Task: estimate the r2SCAN meta-GGA result for Hf3 N4 (Fd-3m).
Answer: atomic volume 13.2 Å³ per atom
Experiment gives Hf3 N4 (I-43d) a volume of 10.75 Å³/atom (diffraction).

Task: estimate the r2SCAN meta-GGA result for Th3Ni3Bi4 (I-43d).
Answer: atomic volume 23.5 Å³ per atom

Q: What does r2SCAN meta-GGA give for ramsdellite MnO2 (Pnma)?
A: The atomic volume is 9.9 Å³ per atom.
Experiment gives it a volume of 9.96 Å³/atom (diffraction).

Q: What does r2SCAN meta-GGA give for Ca1 Ir1 O3 (Pnma)?
A: The atomic volume is 11.4 Å³ per atom.
Experimentally, Ca1 Ir1 O3 (Cmcm) has a volume of 11.34 Å³/atom (diffraction).

Q: What does r2SCAN meta-GGA give for B1 Ga1 O5 Si1 (P1)?
A: The atomic volume is 10.6 Å³ per atom.

Task: estimate the r2SCAN+rVV10 result for As2 S3 Sc4 (P21/m).
Answer: atomic volume 21.1 Å³ per atom

Q: What does r2SCANh give for gamma-In2Se3 (P61)?
A: The atomic volume is 29.8 Å³ per atom.
When In2Se3 (P61) is measured, the volume is 28.22 Å³/atom (diffraction).

Task: estimate the r2SCAN meta-GGA result for CdHf2O5 (Cc).
Answer: atomic volume 13.1 Å³ per atom

Q: What does r2SCAN meta-GGA give for Nb2 O5 Sr2 (Cmcm)?
A: The atomic volume is 14.1 Å³ per atom.

Q: What does r2SCAN meta-GGA give for C1 Pt4 Ta3 (P-1)?
A: The atomic volume is 14.9 Å³ per atom.

Q: What does r2SCAN meta-GGA give for YAg3PdO4 (Cmce)?
A: The atomic volume is 14.6 Å³ per atom.

Q: What does r2SCAN meta-GGA give for Ge1 Ru3 (P21)?
A: The atomic volume is 13.9 Å³ per atom.

Task: estimate the r2SCAN+rVV10 result for Ac1 Ag1 As1 Bi1 Mg1 (P3m1).
Answer: atomic volume 28.0 Å³ per atom

Q: What does r2SCAN+U give for Er1 Ni2 O5 Sc1 (P-1)?
A: The atomic volume is 10.6 Å³ per atom.

Task: estimate the r2SCAN meta-GGA result for Fr1 O1 Rb3 (Pm-3m).
Answer: atomic volume 46.5 Å³ per atom

Task: estimate the r2SCAN+rVV10 result for Cs1 Ge2 Te3 Tl1 (P213).
Answer: atomic volume 35.4 Å³ per atom

Task: estimate the r2SCAN+U result for Mn1 O5 Sc1 Ti1 (Pbca).
Answer: atomic volume 12.1 Å³ per atom

Task: estimate the r2SCAN meta-GGA result for N2 Th1 Ti6 (P21212).
Answer: atomic volume 15.8 Å³ per atom

Q: What does r2SCAN+rVV10 give for Au1 Cu1 Ge1 Se3 (Cc)?
A: The atomic volume is 23.1 Å³ per atom.

Q: What does r2SCAN+U give for Cr1 O8 V3 (P-1)?
A: The atomic volume is 11.4 Å³ per atom.

Q: What does r2SCAN+rVV10 give for O7 Sb1 V1 Zr1 (Pnma)?
A: The atomic volume is 14.4 Å³ per atom.

Q: What does r2SCAN meta-GGA give for Ga1 N1 Ti1 (Pmmn) (spin-unpolarized)?
A: The atomic volume is 12.8 Å³ per atom.

Task: estimate the r2SCAN+rVV10 result for Nb2 Ta1 Te5 (C2/m).
Answer: atomic volume 26.1 Å³ per atom

Task: estimate the r2SCAN meta-GGA result for Ca1 Fe1 Mg1 Te3 (Cm).
Answer: atomic volume 31.0 Å³ per atom

Task: estimate the r2SCAN meta-GGA result for Ga1 Li1 Mg6 O8 (P4/mmm).
Answer: atomic volume 9.2 Å³ per atom

Q: What does r2SCAN+rVV10 give for Ag1 Mg3 Sb3 (P3m1)?
A: The atomic volume is 25.0 Å³ per atom.

Q: What does r2SCAN meta-GGA give for Ir1 N3 O6 (R3)?
A: The atomic volume is 11.5 Å³ per atom.

Q: What does r2SCAN+rVV10 give for Ni1 S5 Si2 (Cmcm)?
A: The atomic volume is 20.1 Å³ per atom.

Q: What does r2SCAN meta-GGA give for Bi2O3 (R3)?
A: The atomic volume is 19.1 Å³ per atom.
Experimentally, Bi2O3 (P-421c) has a volume of 16.88 Å³/atom (diffraction).

Task: estimate the r2SCAN meta-GGA result for Sr2LaO3 (P-3m1).
Answer: atomic volume 17.1 Å³ per atom

Q: What does r2SCAN meta-GGA give for Ba1 Ga12 O19 (P63mc)?
A: The atomic volume is 10.5 Å³ per atom.

Q: What does r2SCAN meta-GGA give for Ba1 Cu2 W1 (Pmma)?
A: The atomic volume is 23.0 Å³ per atom.